Relaxed structures from a DFT study of Re on Al's site in LaAlO3 (R-3c)

They can include metastable forms and reference structures, such as a clean host or a free molecule. Learned potentials proposed many of the starting structures, and made any amorphous part.

A periodic cell (Al15La16O48Re, net moment 2 μB), relaxed in HSE06 with forces of up to 0.11 eV/Å left:
80
Lattice="-5.3688 3.0997 8.7405 -5.3688 -3.0997 -8.7405 0 -6.1993 8.7405" pbc="T T T"
La -5.376 -3.097 -5.55
Al -2.685 -1.55 -4.369
O -5.211 -4.636 -3.302
O -6.777 -2.443 -3.29
O -4.089 -2.182 -3.265
Al -5.368 -3.099 -2.213
La -5.359 -6.127 -1.086
O -6.652 -4.002 -1.125
O -3.965 -3.762 -1.103
La -7.998 -1.597 -1.081
O -5.512 -1.563 -1.091
La -2.751 -1.571 -1.084
Al -2.685 -4.649 0.001
Al -5.37 0 0.001
Re -0.001 -0.001 0.001
O -6.776 -5.593 1.043
O -2.487 -3.059 1.03
O -5.054 -7.62 1.091
O -7.817 -3.142 1.127
La -5.368 -3.101 1.116
O -9.441 -1.102 1.091
O -4.179 -0.938 1.139
O -6.82 -0.616 1.063
O -1.594 -0.545 1.123
O -4.086 -5.191 1.158
Al -5.361 -6.161 2.199
Al -8.027 -1.577 2.199
Al -2.721 -1.561 2.198
O -6.643 -7.164 3.213
O -1.228 -2.172 3.228
O -8.267 0.012 3.24
O -3.954 -6.778 3.337
La -8.072 -4.663 3.292
O -5.616 -4.652 3.293
La -2.663 -4.658 3.297
O -9.271 -2.513 3.313
O -3.923 -2.543 3.265
O -6.594 -2.128 3.286
La -5.371 0.025 3.29
O -2.905 -0.042 3.348
Al -5.37 -3.1 4.371
Al -0.001 -3.1 4.371
Al -2.685 1.55 4.371
O -7.833 -6.158 5.395
O -1.468 -3.689 5.429
La -8.078 -1.541 5.444
O -5.124 -1.548 5.45
O -6.786 0.577 5.406
La -5.369 -6.221 5.453
O -2.472 -6.212 5.503
O -4.145 -4.072 5.456
O -9.511 -4.028 5.515
O -6.817 -3.655 5.478
La -2.666 -1.539 5.451
O -4.095 0.963 5.529
Al -8.018 -4.639 6.544
Al -2.712 -4.623 6.543
Al -5.378 -0.039 6.543
O -9.146 -5.653 7.619
O -6.561 -5.262 7.604
La -5.369 -3.102 7.627
O -2.922 -3.058 7.615
O -6.652 -1.01 7.584
O -3.919 -5.585 7.679
O -1.298 -5.098 7.65
O -8.252 -3.141 7.712
O -3.964 -0.607 7.7
O -5.686 1.419 7.652
Al -2.685 -1.55 8.741
La -7.988 -4.63 9.827
O -5.227 -4.637 9.834
La -2.744 -4.6 9.822
O -6.774 -2.437 9.845
La -5.381 -0.07 9.829
O -4.088 -2.195 9.868
Al -5.371 -3.101 10.955
O -6.651 -4.016 12.007
O -3.962 -3.756 12.031
O -5.528 -1.563 12.044
La -5.361 -3.106 14.291

A periodic cell (Al15La16O48Re, charge -1, net moment 1 μB), relaxed in HSE06:
80
Lattice="-5.3688 3.0997 8.7405 -5.3688 -3.0997 -8.7405 0 -6.1993 8.7405" pbc="T T T"
La -5.393 -3.092 -5.599
Al -2.685 -1.55 -4.369
O -5.206 -4.633 -3.298
O -6.767 -2.436 -3.289
O -4.074 -2.174 -3.254
Al -5.351 -3.088 -2.206
La -5.373 -6.14 -1.074
O -6.645 -4 -1.123
O -3.952 -3.747 -1.096
La -8.024 -1.606 -1.068
O -5.526 -1.557 -1.088
La -2.659 -1.532 -1.05
Al -2.685 -4.65 0.001
Al -5.37 0 0.001
Re -0.001 0 0.001
O -2.47 -3.055 1.029
O -5.098 -7.559 1.108
O -6.791 -5.569 1.052
O -7.804 -3.154 1.135
La -5.364 -3.092 1.098
O -9.422 -1.175 1.089
O -4.183 -0.941 1.147
O -6.823 -0.615 1.063
O -4.088 -5.169 1.17
O -1.602 -0.537 1.169
Al -5.372 -6.139 2.21
Al -8.025 -1.587 2.203
Al -2.724 -1.563 2.209
O -6.658 -7.154 3.217
O -1.224 -2.173 3.23
O -8.287 0.013 3.23
La -8.086 -4.677 3.288
La -2.647 -4.669 3.291
O -5.631 -4.644 3.298
O -3.918 -2.558 3.263
O -9.261 -2.525 3.326
O -6.588 -2.116 3.288
La -5.376 0.042 3.277
O -3.962 -6.765 3.354
O -2.913 -0.05 3.363
Al -5.37 -3.1 4.371
Al -0.001 -3.1 4.371
Al -2.685 1.55 4.371
O -7.826 -6.15 5.379
O -1.477 -3.676 5.417
O -5.108 -1.556 5.445
O -6.777 0.564 5.388
La -5.363 -6.241 5.465
O -2.452 -6.212 5.512
O -4.151 -4.084 5.454
O -9.516 -4.027 5.512
O -6.822 -3.641 5.48
La -8.093 -1.53 5.451
La -2.651 -1.524 5.454
O -4.081 0.953 5.526
Al -8.016 -4.637 6.533
Al -2.714 -4.613 6.539
Al -5.367 -0.061 6.532
O -9.137 -5.662 7.573
O -6.556 -5.259 7.595
La -5.375 -3.11 7.646
O -2.935 -3.046 7.607
O -6.651 -1.032 7.572
O -5.641 1.359 7.634
O -3.916 -5.585 7.679
O -1.317 -5.025 7.653
O -8.269 -3.145 7.713
O -3.948 -0.631 7.691
Al -2.685 -1.55 8.741
La -8.08 -4.668 9.792
O -5.213 -4.643 9.83
La -2.716 -4.593 9.81
O -6.788 -2.452 9.838
La -5.367 -0.059 9.817
O -4.095 -2.199 9.866
Al -5.388 -3.111 10.948
O -6.666 -4.025 11.996
O -3.972 -3.764 12.031
O -5.533 -1.566 12.041
La -5.344 -3.109 14.341

A periodic cell (Al15La16O48Re, charge -2), relaxed in HSE06:
80
Lattice="-5.3688 3.0997 8.7405 -5.3688 -3.0997 -8.7405 0 -6.1993 8.7405" pbc="T T T"
Re -5.37 -3.103 -8.726
La -5.388 -3.083 -5.693
Al -2.686 -1.551 -4.369
O -5.217 -4.66 -3.27
O -6.767 -2.439 -3.29
O -4.066 -2.199 -3.25
Al -5.361 -3.1 -2.202
O -6.649 -4.002 -1.114
O -3.961 -3.749 -1.082
O -5.523 -1.554 -1.096
La -5.372 -6.211 -1.048
La -8.053 -1.57 -1.046
La -2.669 -1.523 -1.032
Al -2.685 -4.648 0.001
Al -5.371 -0.001 0.002
O -6.776 -5.595 1.028
O -2.474 -3.064 1.036
La -5.366 -3.102 1.088
O -9.364 -1.184 1.097
O -6.81 -0.62 1.059
O -1.703 -0.541 1.145
O -5.037 -7.553 1.159
O -4.078 -5.164 1.184
O -7.786 -3.18 1.171
O -4.217 -0.96 1.161
Al -5.365 -6.133 2.222
Al -8.004 -1.588 2.215
Al -2.742 -1.567 2.215
O -6.661 -7.153 3.215
O -1.217 -2.158 3.222
O -8.281 0.032 3.215
La -8.105 -4.688 3.285
La -2.631 -4.676 3.284
O -5.654 -4.631 3.283
O -3.909 -2.572 3.272
O -6.574 -2.091 3.3
La -5.375 0.064 3.272
O -3.969 -6.738 3.393
O -9.244 -2.512 3.356
O -2.93 -0.053 3.374
Al -5.369 -3.1 4.373
Al -0.001 -3.099 4.371
Al -2.685 1.548 4.371
O -6.77 0.539 5.35
O -7.813 -6.149 5.371
O -4.165 -4.111 5.446
O -1.495 -3.688 5.387
La -5.365 -6.267 5.47
O -2.458 -6.231 5.525
O -9.523 -4.042 5.517
O -6.831 -3.629 5.473
O -5.085 -1.569 5.463
La -8.11 -1.522 5.458
La -2.633 -1.509 5.458
O -4.08 0.954 5.526
Al -8.002 -4.634 6.529
Al -2.731 -4.615 6.529
Al -5.373 -0.063 6.521
O -9.061 -5.654 7.593
O -6.531 -5.242 7.586
O -1.362 -5.033 7.637
O -2.948 -3.026 7.576
O -6.659 -1.031 7.562
O -5.693 1.369 7.575
O -3.929 -5.582 7.685
O -8.265 -3.133 7.706
La -5.372 -3.099 7.652
O -3.961 -0.605 7.715
Al -2.684 -1.55 8.742
La -8.065 -4.676 9.777
O -5.217 -4.645 9.838
La -2.689 -4.627 9.79
O -6.777 -2.449 9.824
La -5.365 0.011 9.791
O -4.088 -2.2 9.856
Al -5.378 -3.099 10.943
O -6.671 -3.999 11.995
O -3.975 -3.76 12.036
O -5.522 -1.542 12.014
La -5.353 -3.117 14.409

A periodic cell (Al15La16O48Re, charge +4), relaxed in DD-RSH-CAM:
80
Lattice="-5.3688 3.0997 8.7405 -5.3688 -3.0997 -8.7405 0 -6.1993 8.7405" pbc="T T T"
La -5.368 -3.097 -5.303
Al -2.685 -1.55 -4.37
O -5.245 -4.64 -3.282
O -6.762 -2.419 -3.274
O -4.084 -2.219 -3.265
Al -5.369 -3.1 -2.186
La -5.351 -6.034 -1.146
O -6.675 -3.951 -1.11
O -3.992 -3.81 -1.099
La -7.921 -1.648 -1.141
O -5.451 -1.564 -1.084
La -2.84 -1.615 -1.142
Al -2.686 -4.65 0.001
Al -5.37 0 0.001
Re -0.001 0 0.001
O -5.168 -7.797 1.042
O -2.527 -3.041 1.045
O -6.743 -5.569 1.06
O -4.081 -5.297 1.127
O -7.918 -3.096 1.102
La -5.371 -3.102 1.13
O -9.537 -0.904 1.058
O -4.092 -0.873 1.117
O -6.819 -0.66 1.071
O -1.38 -0.562 1.078
Al -5.372 -6.136 2.23
Al -7.998 -1.58 2.23
Al -2.741 -1.583 2.231
O -6.643 -7.128 3.223
O -1.263 -2.194 3.242
O -3.976 -6.858 3.284
La -2.708 -4.654 3.293
La -8.044 -4.628 3.293
O -5.544 -4.648 3.299
O -3.962 -2.488 3.272
O -9.323 -2.445 3.271
O -6.622 -2.196 3.286
O -8.217 -0.004 3.251
La -5.357 -0.019 3.291
O -2.83 -0.025 3.301
Al -5.369 -3.1 4.372
Al -0.001 -3.1 4.371
Al -2.685 1.55 4.371
O -7.91 -6.175 5.441
La -5.384 -6.182 5.449
O -5.196 -1.552 5.443
La -8.033 -1.546 5.448
O -2.522 -6.196 5.492
O -9.476 -4.006 5.5
O -4.117 -4.005 5.456
O -1.416 -3.756 5.471
O -6.777 -3.711 5.472
La -2.696 -1.573 5.451
O -6.762 0.659 5.458
O -4.097 0.928 5.518
Al -7.999 -4.617 6.511
Al -2.741 -4.619 6.513
Al -5.368 -0.063 6.513
O -6.646 -5.327 7.625
La -5.367 -3.098 7.612
O -2.821 -3.104 7.641
O -6.658 -0.904 7.615
O -9.359 -5.638 7.664
O -3.92 -5.541 7.671
O -1.202 -5.296 7.685
O -8.211 -3.159 7.698
O -3.996 -0.63 7.683
O -5.571 1.597 7.7
Al -2.685 -1.55 8.741
O -5.288 -4.636 9.826
O -6.748 -2.389 9.841
La -7.899 -4.586 9.886
La -2.819 -4.551 9.884
O -4.064 -2.248 9.853
La -5.388 -0.166 9.888
Al -5.371 -3.099 10.928
O -6.655 -3.98 12.008
O -3.978 -3.781 12.017
O -5.495 -1.56 12.024
La -5.37 -3.102 14.047

A periodic cell (Al15La16O48Re, charge +3, net moment 1 μB), relaxed in DD-RSH-CAM:
80
Lattice="-5.3688 3.0997 8.7405 -5.3688 -3.0997 -8.7405 0 -6.1993 8.7405" pbc="T T T"
La -5.36 -3.088 -5.334
Al -2.685 -1.55 -4.369
O -5.23 -4.639 -3.285
O -6.765 -2.428 -3.277
O -4.087 -2.207 -3.26
Al -5.368 -3.102 -2.186
La -5.362 -6.066 -1.13
O -6.672 -3.966 -1.116
O -3.984 -3.797 -1.096
La -7.941 -1.645 -1.125
O -5.473 -1.566 -1.08
La -2.812 -1.603 -1.143
Al -2.685 -4.65 0.001
Al -5.37 0 0.001
Re -0.001 0 0.001
O -2.505 -3.034 1.039
O -5.133 -7.753 1.089
O -6.753 -5.566 1.059
O -4.079 -5.268 1.137
O -7.889 -3.107 1.103
La -5.369 -3.102 1.126
O -9.497 -0.966 1.074
O -4.082 -0.878 1.106
O -6.801 -0.65 1.086
O -1.373 -0.554 1.086
Al -5.367 -6.158 2.215
Al -8.018 -1.573 2.215
Al -2.733 -1.579 2.226
O -6.646 -7.129 3.231
O -1.253 -2.18 3.238
O -3.968 -6.838 3.305
O -5.555 -4.652 3.298
La -2.702 -4.653 3.295
La -8.044 -4.635 3.289
O -9.312 -2.467 3.282
O -3.959 -2.494 3.264
O -6.624 -2.187 3.288
O -8.225 -0.002 3.262
La -5.36 -0.016 3.29
O -2.838 -0.025 3.296
Al -5.37 -3.1 4.371
Al -0.001 -3.1 4.371
Al -2.685 1.55 4.371
O -7.901 -6.175 5.446
La -8.037 -1.545 5.447
O -5.184 -1.548 5.444
O -6.771 0.638 5.437
La -5.381 -6.184 5.452
O -2.514 -6.198 5.48
O -9.486 -4.019 5.504
O -4.116 -4.013 5.454
O -6.781 -3.706 5.479
O -1.427 -3.733 5.46
La -2.695 -1.566 5.453
O -4.094 0.929 5.511
Al -8.007 -4.62 6.516
Al -2.721 -4.627 6.527
Al -5.372 -0.042 6.528
O -6.657 -5.321 7.636
La -5.369 -3.098 7.616
O -2.85 -3.092 7.639
O -6.66 -0.932 7.605
O -9.366 -5.645 7.656
O -3.938 -5.55 7.656
O -1.243 -5.235 7.668
O -8.234 -3.166 7.703
O -3.986 -0.633 7.683
O -5.606 1.553 7.653
Al -2.685 -1.55 8.741
O -5.266 -4.634 9.823
O -6.755 -2.403 9.838
La -7.927 -4.597 9.885
La -2.798 -4.554 9.867
O -4.068 -2.234 9.859
La -5.378 -0.135 9.873
Al -5.371 -3.098 10.928
O -6.652 -3.992 12.002
O -3.974 -3.772 12.019
O -5.509 -1.561 12.028
La -5.379 -3.111 14.076

A periodic cell (Al15La16O48Re, charge +2, net moment 2 μB), relaxed in DD-RSH-CAM:
80
Lattice="-5.3688 3.0997 8.7405 -5.3688 -3.0997 -8.7405 0 -6.1993 8.7405" pbc="T T T"
La -5.372 -3.085 -5.367
Al -2.685 -1.55 -4.369
O -5.217 -4.639 -3.286
O -6.769 -2.439 -3.28
O -4.089 -2.197 -3.257
Al -5.367 -3.101 -2.187
La -5.355 -6.087 -1.111
O -6.663 -3.984 -1.117
O -3.979 -3.783 -1.093
La -7.964 -1.626 -1.126
O -5.494 -1.564 -1.082
La -2.779 -1.595 -1.127
Al -2.686 -4.65 0.001
Al -5.37 0 0.001
Re -0.001 0 0.001
O -2.495 -3.047 1.041
O -5.098 -7.695 1.111
O -6.763 -5.565 1.064
O -4.08 -5.237 1.145
O -7.879 -3.102 1.099
La -5.369 -3.098 1.122
O -9.496 -0.973 1.073
O -4.106 -0.895 1.109
O -6.812 -0.636 1.084
O -1.431 -0.545 1.143
Al -5.363 -6.167 2.208
Al -8.026 -1.569 2.209
Al -2.715 -1.563 2.21
O -6.648 -7.133 3.239
O -3.962 -6.812 3.327
O -5.57 -4.65 3.297
La -8.05 -4.637 3.289
La -2.695 -4.648 3.293
O -9.313 -2.473 3.274
O -3.953 -2.5 3.258
O -6.625 -2.175 3.289
O -1.256 -2.181 3.254
O -8.249 0.003 3.254
La -5.363 -0.011 3.289
O -2.864 -0.025 3.315
Al -5.369 -3.1 4.371
Al -0.001 -3.1 4.371
Al -2.685 1.549 4.371
O -7.875 -6.175 5.427
La -8.045 -1.551 5.449
O -5.17 -1.549 5.445
O -6.777 0.612 5.416
La -5.377 -6.19 5.454
O -2.491 -6.203 5.488
O -9.483 -4.019 5.488
O -4.114 -4.026 5.453
O -6.787 -3.7 5.484
O -1.426 -3.727 5.469
La -2.691 -1.563 5.453
O -4.091 0.933 5.504
Al -8.024 -4.636 6.532
Al -2.713 -4.631 6.533
Al -5.376 -0.033 6.535
O -9.308 -5.655 7.6
O -6.633 -5.304 7.633
La -5.369 -3.103 7.619
O -2.86 -3.097 7.643
O -6.66 -0.963 7.597
O -5.641 1.495 7.632
O -3.926 -5.564 7.658
O -1.243 -5.226 7.67
O -8.243 -3.153 7.701
O -3.976 -0.635 7.679
Al -2.685 -1.55 8.742
O -5.244 -4.636 9.824
O -6.76 -2.416 9.835
La -7.959 -4.605 9.87
La -2.775 -4.573 9.869
O -4.077 -2.216 9.859
La -5.383 -0.112 9.854
Al -5.373 -3.099 10.929
O -6.651 -4.003 11.999
O -3.971 -3.761 12.022
O -5.523 -1.561 12.028
La -5.367 -3.114 14.11

A periodic cell (Al15La16O48Re, charge +1, net moment 3 μB), relaxed in DD-RSH-CAM:
80
Lattice="-5.3688 3.0997 8.7405 -5.3688 -3.0997 -8.7405 0 -6.1993 8.7405" pbc="T T T"
La -5.37 -3.095 -5.407
Al -2.685 -1.55 -4.369
O -5.211 -4.634 -3.291
O -6.771 -2.442 -3.281
O -4.089 -2.188 -3.253
Al -5.369 -3.1 -2.188
La -5.36 -6.115 -1.112
O -6.658 -4 -1.122
O -3.972 -3.768 -1.091
La -7.986 -1.601 -1.106
O -5.509 -1.566 -1.08
La -2.765 -1.579 -1.109
Al -2.685 -4.65 0.001
Al -5.37 0 0.001
Re -0.001 0 0.001
O -2.492 -3.055 1.041
O -5.083 -7.681 1.11
O -6.767 -5.585 1.053
O -4.082 -5.229 1.148
O -7.851 -3.117 1.106
La -5.369 -3.102 1.121
O -9.473 -1.03 1.122
O -4.135 -0.913 1.117
O -6.809 -0.623 1.085
O -1.506 -0.544 1.168
Al -5.363 -6.172 2.204
Al -8.033 -1.57 2.205
Al -2.711 -1.557 2.206
O -6.647 -7.156 3.223
O -3.96 -6.807 3.325
O -5.585 -4.657 3.297
La -2.686 -4.65 3.292
La -8.052 -4.644 3.289
O -9.296 -2.495 3.295
O -3.945 -2.517 3.257
O -6.615 -2.162 3.289
O -1.246 -2.181 3.255
O -8.251 0.002 3.265
La -5.368 -0.001 3.288
O -2.89 -0.035 3.341
Al -5.37 -3.1 4.371
Al -0.001 -3.1 4.371
Al -2.685 1.55 4.371
O -7.849 -6.164 5.401
O -1.443 -3.704 5.447
O -5.155 -1.543 5.445
O -6.779 0.607 5.417
La -5.371 -6.198 5.454
O -2.489 -6.202 5.477
O -9.493 -4.019 5.487
O -4.124 -4.038 5.454
O -6.794 -3.683 5.486
La -8.053 -1.551 5.451
La -2.688 -1.555 5.454
O -4.092 0.956 5.52
Al -8.029 -4.643 6.537
Al -2.707 -4.63 6.537
Al -5.376 -0.028 6.538
O -9.234 -5.656 7.574
O -6.605 -5.287 7.625
O -1.267 -5.17 7.62
La -5.37 -3.098 7.622
O -2.888 -3.083 7.636
O -6.657 -0.971 7.594
O -5.656 1.481 7.632
O -3.93 -5.577 7.657
O -8.248 -3.145 7.702
O -3.973 -0.615 7.689
Al -2.685 -1.55 8.741
O -5.23 -4.634 9.823
La -2.753 -4.599 9.848
O -6.767 -2.431 9.834
La -7.974 -4.621 9.851
O -4.08 -2.2 9.865
La -5.379 -0.086 9.854
Al -5.37 -3.1 10.931
O -6.65 -4.013 11.995
O -3.967 -3.758 12.024
O -5.528 -1.565 12.033
La -5.37 -3.104 14.148

A periodic cell (Al15La16O48Re, net moment 2 μB), relaxed in DD-RSH-CAM:
80
Lattice="-5.3688 3.0997 8.7405 -5.3688 -3.0997 -8.7405 0 -6.1993 8.7405" pbc="T T T"
La -5.378 -3.095 -5.539
Al -2.685 -1.55 -4.369
O -5.217 -4.637 -3.299
O -6.773 -2.438 -3.289
O -4.087 -2.189 -3.265
Al -5.368 -3.099 -2.212
La -5.359 -6.128 -1.085
O -6.653 -4 -1.124
O -3.967 -3.766 -1.104
La -7.997 -1.599 -1.081
O -5.508 -1.561 -1.093
La -2.751 -1.571 -1.083
Al -2.685 -4.65 0.001
Al -5.37 0 0.001
Re -0.001 -0.001 0.001
O -6.774 -5.587 1.043
O -2.494 -3.061 1.033
O -5.062 -7.619 1.098
O -7.824 -3.143 1.126
La -5.369 -3.1 1.116
O -9.436 -1.097 1.098
O -4.176 -0.933 1.137
O -6.816 -0.621 1.063
O -1.591 -0.554 1.128
O -4.085 -5.195 1.154
Al -5.36 -6.162 2.199
Al -8.028 -1.577 2.198
Al -2.721 -1.559 2.198
O -6.645 -7.158 3.217
O -1.233 -2.177 3.231
O -8.261 0.011 3.241
O -3.956 -6.783 3.339
La -8.07 -4.662 3.291
O -5.605 -4.651 3.29
La -2.665 -4.66 3.295
O -9.274 -2.506 3.316
O -3.927 -2.534 3.265
O -6.599 -2.136 3.285
La -5.371 0.022 3.291
O -2.9 -0.041 3.348
Al -5.37 -3.1 4.371
Al -0.001 -3.1 4.371
Al -2.685 1.549 4.371
O -7.839 -6.159 5.394
O -1.466 -3.693 5.426
La -8.074 -1.542 5.446
O -6.784 0.582 5.404
La -5.368 -6.221 5.452
O -2.478 -6.211 5.501
O -4.14 -4.063 5.457
O -9.507 -4.024 5.512
O -6.812 -3.666 5.477
O -5.134 -1.549 5.452
La -2.669 -1.535 5.453
O -4.095 0.959 5.525
Al -8.018 -4.641 6.544
Al -2.711 -4.623 6.544
Al -5.379 -0.038 6.543
O -9.148 -5.646 7.614
O -6.564 -5.267 7.606
O -1.303 -5.103 7.645
La -5.372 -3.1 7.625
O -2.916 -3.058 7.616
O -6.655 -1.004 7.588
O -5.678 1.419 7.645
O -3.924 -5.578 7.679
O -8.245 -3.138 7.71
O -3.966 -0.614 7.7
Al -2.685 -1.55 8.741
La -7.988 -4.627 9.827
O -5.231 -4.638 9.835
La -2.742 -4.603 9.823
O -6.772 -2.433 9.846
La -5.38 -0.072 9.828
O -4.086 -2.201 9.866
Al -5.372 -3.101 10.954
O -6.652 -4.012 12.008
O -3.965 -3.761 12.03
O -5.522 -1.562 12.041
La -5.362 -3.106 14.281

A periodic cell (Al15La16O48Re, charge -1, net moment 1 μB), relaxed in DD-RSH-CAM:
80
Lattice="-5.3688 3.0997 8.7405 -5.3688 -3.0997 -8.7405 0 -6.1993 8.7405" pbc="T T T"
La -5.395 -3.089 -5.592
Al -2.685 -1.55 -4.369
O -5.212 -4.635 -3.295
O -6.765 -2.432 -3.288
O -4.071 -2.181 -3.254
Al -5.351 -3.089 -2.206
La -5.373 -6.142 -1.072
O -6.646 -3.998 -1.123
O -3.952 -3.75 -1.096
La -8.023 -1.606 -1.066
O -5.521 -1.556 -1.089
La -2.661 -1.532 -1.05
Al -2.685 -4.65 0.001
Al -5.37 0 0.001
Re -0.001 -0.001 0.001
O -2.477 -3.055 1.03
O -5.1 -7.554 1.118
O -6.79 -5.566 1.051
O -7.81 -3.156 1.135
La -5.366 -3.093 1.096
O -9.413 -1.174 1.099
O -4.182 -0.938 1.145
O -6.819 -0.62 1.063
O -4.085 -5.171 1.168
O -1.604 -0.546 1.177
Al -5.37 -6.139 2.21
Al -8.024 -1.589 2.204
Al -2.725 -1.562 2.21
O -6.66 -7.149 3.219
O -1.226 -2.175 3.233
O -8.281 0.012 3.23
La -8.085 -4.677 3.286
La -2.645 -4.669 3.29
O -5.621 -4.643 3.296
O -9.265 -2.521 3.328
O -3.921 -2.549 3.263
O -6.592 -2.123 3.287
La -5.375 0.043 3.277
O -3.963 -6.767 3.357
O -2.908 -0.049 3.365
Al -5.37 -3.1 4.371
Al -0.001 -3.1 4.371
Al -2.685 1.55 4.372
O -7.831 -6.151 5.377
O -1.475 -3.679 5.414
O -5.118 -1.557 5.446
O -6.777 0.567 5.385
La -5.363 -6.243 5.465
O -2.458 -6.212 5.512
O -4.147 -4.076 5.455
O -9.513 -4.024 5.51
O -6.817 -3.651 5.48
La -8.094 -1.532 5.452
La -2.653 -1.522 5.457
O -4.079 0.949 5.523
Al -8.015 -4.638 6.533
Al -2.715 -4.611 6.538
Al -5.369 -0.062 6.532
O -9.136 -5.654 7.565
O -6.558 -5.263 7.597
O -1.326 -5.027 7.643
La -5.376 -3.106 7.647
O -2.93 -3.045 7.608
O -6.654 -1.027 7.574
O -5.639 1.354 7.623
O -3.921 -5.579 7.679
O -8.263 -3.144 7.712
O -3.95 -0.635 7.691
Al -2.685 -1.55 8.741
La -8.079 -4.667 9.792
O -5.218 -4.643 9.831
La -2.716 -4.596 9.808
O -6.786 -2.449 9.839
La -5.367 -0.059 9.813
O -4.093 -2.203 9.865
Al -5.388 -3.111 10.948
O -6.668 -4.02 11.996
O -3.973 -3.768 12.03
O -5.527 -1.565 12.038
La -5.345 -3.111 14.334

A periodic cell (Al15La16O48Re, charge -2), relaxed in DD-RSH-CAM with forces of up to 0.16 eV/Å left:
80
Lattice="-5.3688 3.0997 8.7405 -5.3688 -3.0997 -8.7405 0 -6.1993 8.7405" pbc="T T T"
Re -5.371 -3.103 -8.728
La -5.385 -3.081 -5.684
Al -2.687 -1.551 -4.369
O -5.22 -4.66 -3.268
O -6.766 -2.437 -3.287
O -4.066 -2.201 -3.25
Al -5.36 -3.101 -2.201
O -6.651 -3.999 -1.112
O -3.961 -3.75 -1.081
O -5.523 -1.553 -1.098
La -5.368 -6.206 -1.048
La -8.055 -1.57 -1.045
La -2.673 -1.525 -1.031
Al -2.685 -4.648 0.001
Al -5.371 -0.002 0.002
O -6.776 -5.594 1.029
O -2.477 -3.065 1.037
La -5.363 -3.101 1.089
O -9.355 -1.188 1.107
O -6.808 -0.622 1.057
O -5.038 -7.547 1.172
O -4.075 -5.166 1.183
O -7.789 -3.181 1.169
O -4.216 -0.954 1.161
O -1.709 -0.546 1.157
Al -5.363 -6.13 2.225
Al -8.002 -1.591 2.218
Al -2.746 -1.568 2.219
O -6.663 -7.15 3.216
O -1.216 -2.158 3.223
O -8.277 0.033 3.213
La -8.103 -4.685 3.287
La -2.631 -4.673 3.286
O -5.648 -4.629 3.282
O -3.913 -2.566 3.275
O -6.576 -2.097 3.301
La -5.378 0.057 3.276
O -3.967 -6.74 3.395
O -9.247 -2.511 3.356
O -2.927 -0.049 3.374
Al -5.37 -3.1 4.373
Al 0 -3.098 4.371
Al -2.685 1.549 4.372
O -6.771 0.542 5.348
O -7.815 -6.152 5.372
O -4.164 -4.104 5.446
O -1.491 -3.69 5.387
La -5.361 -6.262 5.467
O -2.461 -6.233 5.526
O -9.522 -4.043 5.515
O -6.826 -3.636 5.471
O -5.09 -1.571 5.463
La -8.109 -1.525 5.459
La -2.633 -1.515 5.457
O -4.078 0.95 5.523
Al -7.999 -4.632 6.526
Al -2.734 -4.612 6.524
Al -5.375 -0.068 6.517
O -9.054 -5.649 7.582
O -6.532 -5.247 7.588
O -1.371 -5.029 7.626
La -5.377 -3.095 7.648
O -2.945 -3.025 7.578
O -6.661 -1.027 7.564
O -5.692 1.361 7.561
O -3.932 -5.576 7.687
O -8.262 -3.133 7.706
O -3.961 -0.606 7.714
Al -2.684 -1.551 8.742
La -8.066 -4.672 9.777
O -5.22 -4.646 9.84
La -2.687 -4.627 9.788
O -6.777 -2.449 9.824
La -5.369 0.005 9.791
O -4.087 -2.204 9.855
Al -5.379 -3.098 10.942
O -6.671 -3.998 11.995
O -3.976 -3.763 12.032
O -5.518 -1.541 12.013
La -5.355 -3.118 14.4
